Calculated properties

When unstrained Al2SiO5 (P-1) is measured, the volume is 9.17 Å³/atom (diffraction).
Q: What does rigid-ion Morse (force field) give for kyanite (Al₂SiO₅) (P1̄, triclinic) (-1.2% biaxial strain in the (100) plane)?
A: The cell volume per atom is 8.9 Å³/atom.

Task: estimate the SCAN+rVV10 result for Pb₂HgS₂Br₂ (C2/m, monoclinic).
Answer: cell volume per atom 29.8 Å³/atom

As measured, C3H8ClNO4 (P21/c) at ambient pressure has a volume of 9.71 Å³/atom (293 K, diffraction).
Task: estimate the SevenNet-l3i5+D3(BJ) (machine-learned potential) result for C₃H₈ClNO₄ (P2₁/c, monoclinic) (at 3 GPa).
Answer: cell volume per atom 7.9 Å³/atom

Q: What does rVV10 give for C₆H₈I₄Hg₂N₂ (P1̄, triclinic) (at 8 GPa)?
A: The cell volume per atom is 13.5 Å³/atom.

In experiments on HfTe5 (Cmcm), the volume is 32.95 Å³/atom (diffraction).
Q: What does rVV10 give for HfTe5 (Cmcm)?
A: The cell volume per atom is 34.6 Å³/atom.

Q: What does rMS-RPBEl give for TiAg₂Al (P4/mmm, tetragonal)?
A: The cell volume per atom is 16.7 Å³/atom.

Q: What does CHGNet 0.3.0 (machine-learned potential) give for TaNb6WC4 (P3m1) (-1% biaxial strain in the (0001) plane)?
A: The cell volume per atom is 13.9 Å³/atom.

Task: estimate the PBEsol result for ScSbS (P4/nmm).
Answer: cell volume per atom 21.1 Å³/atom

Task: estimate the PBEsol result for GeSiC (Ima2) (at 1.5 GPa).
Answer: cell volume per atom 13.3 Å³/atom

Q: What does PBEsol give for Al₄N₃Sb (P4̄m2, tetragonal)?
A: The cell volume per atom is 14.2 Å³/atom.

Task: estimate the PBEsol result for Zr₃PdNiCuAl₃ (P6̄, hexagonal) (+1.5% biaxial strain in the (11-20) plane).
Answer: cell volume per atom 16.6 Å³/atom

Q: What does r2SCAN give for Sr₆AlInO₂ (Fm3̄m, cubic) (-1.5% biaxial strain in the (001) plane)?
A: The cell volume per atom is 27.7 Å³/atom.

Q: What does PET-OMat-S (machine-learned potential) give for gallium bismide (I4/m, tetragonal) (at 1 GPa)?
A: The cell volume per atom is 26.5 Å³/atom.

Task: estimate the r2SCAN result for Ti₇Mn₂ (C2/m, monoclinic) (-1.6% biaxial strain in the (001) plane).
Answer: cell volume per atom 15.1 Å³/atom

Task: estimate the HSE06 result for Ti2Ag3 (I4/mmm) (at 15 GPa).
Answer: cell volume per atom 15.6 Å³/atom

Task: estimate the HSE06+D3 result for xenon(IV) fluoride (I4/m, tetragonal) (at 8 GPa).
Answer: cell volume per atom 12.8 Å³/atom

Q: What does r²SCAN+SOC give for TiPd2In (P4/mmm)?
A: The cell volume per atom is 16.7 Å³/atom.

Q: What does PBEsol give for Ti₂ZrRuN₄ (P6̄m2, hexagonal)?
A: The cell volume per atom is 10.2 Å³/atom.

Task: estimate the PBEsol result for CaIn₂GeO₆ (R3, rhombohedral) (R3 order with 80% unlike pairs).
Answer: cell volume per atom 11.9 Å³/atom

Task: estimate the r²SCAN+rVV10 result for BaCu₃Si (P4/nmm, tetragonal).
Answer: cell volume per atom 18.7 Å³/atom

Task: estimate the PBEsol result for PbGe2Si5 (Pmm2).
Answer: cell volume per atom 22.7 Å³/atom

Q: What does r2SCAN give for Ba2MoWO6 (Fm-3m)?
A: The cell volume per atom is 13.5 Å³/atom.

Task: estimate the PBEsol result for La3MnFeSb3O14 (R-3m).
Answer: cell volume per atom 13.2 Å³/atom

Task: estimate the MACE-MPA-0 (machine-learned potential) result for TiSnN₂H₂ (P4mm, tetragonal).
Answer: cell volume per atom 10.8 Å³/atom

Q: What does r2SCAN give for YbFCl (P4/nmm, tetragonal) (remark: doubtful: two programs disagree under PBEsol)?
A: The cell volume per atom is 15.7 Å³/atom.

Task: estimate the r2SCAN result for Y4PdAu2Zn (R-3m) (+2% uniaxial strain along [11-20]).
Answer: cell volume per atom 22.7 Å³/atom

Experimentally, Cs3AsO4 (Pnma) has a volume of 23.30 Å³/atom (diffraction).
Task: estimate the r2SCAN result for caesium arsenate (Imm2, orthorhombic).
Answer: cell volume per atom 24.1 Å³/atom

Task: estimate the r2SCAN result for Sc₄SbTe₄ (C2/m, monoclinic).
Answer: cell volume per atom 28.0 Å³/atom

Task: estimate the PET-OMAD-S (machine-learned potential) result for Sc₈Au₆ZnIn (C2/m, monoclinic).
Answer: cell volume per atom 19.1 Å³/atom

Q: What does HSE06+D3(BJ) give for C2H6Br5SeTa (Cmc21) (+1.6% biaxial strain in the (100) plane)?
A: The cell volume per atom is 19.7 Å³/atom.

Q: What does r²SCAN+D3(BJ) give for AuS₂I (C222₁, orthorhombic)?
A: The cell volume per atom is 28.7 Å³/atom.

Q: What does HSE06+D3 give for C₆H₄F₄Br₂P₂ (P1̄, triclinic) (at 4.5 GPa)?
A: The cell volume per atom is 12.5 Å³/atom.